| crystal | symmetry | theory | bulk modulus B0 [GPa] | experiment |
|---|---|---|---|---|
| trigonal sodium calcium yttrium fluoride (NaCaYF6) | P3 | r2SCAN | 89 | - |
| orthorhombic GeTe | Pnma | r2SCAN+rVV10 | 25 | GeTe (rhombohedral, R3m): bulk modulus 38.7 GPa (ceramic, 300 K, derived from ultrasonic sound velocities) |
| HgSnPo | P4/nmm | r2SCAN+rVV10 | 27 | - |
| orthorhombic intermetallic LiCu2Sn | Pmmn | r2SCAN | 82 | - |
| monoclinic intermetallic La2NiAu | P21/m | r2SCAN | 65 | - |
| tetragonal gadolinium cobalt zinc silicide (Gd3Co4Zn2Si6) | I4/mmm | r2SCAN | 122 | - |
| orthorhombic technetium antimonide (TcSb) | Pnma | r2SCAN | 150 | - |
| B2 ScMg | Pm-3m | r2SCAN | 52 | - |
| orthorhombic Na4Be3Si3As2 | Pmm2 | r2SCAN+rVV10 | 48 | - |
| L10 PdCd | - | r2SCAN | 129 | - |
| Tl2V2Cl5F | P4/mmm | r2SCAN+U | 43 | - |
| monoclinic rhodium platinum silicide (RhPtSi2) | P21/m | r2SCAN | 205 | - |
| orthorhombic TlPb2SbTe4 | Cmmm | r2SCAN | 38 | - |
| orthorhombic scandium iridium germanide (ScIrGe) | Pnma | r2SCAN | 166 | - |
| cubic intermetallic Nb6AlSn | Pm-3 | PBE | 159 | - |
| rhombohedral intermetallic TaW6Os2Ga | R3m | r2SCAN | 305 | - |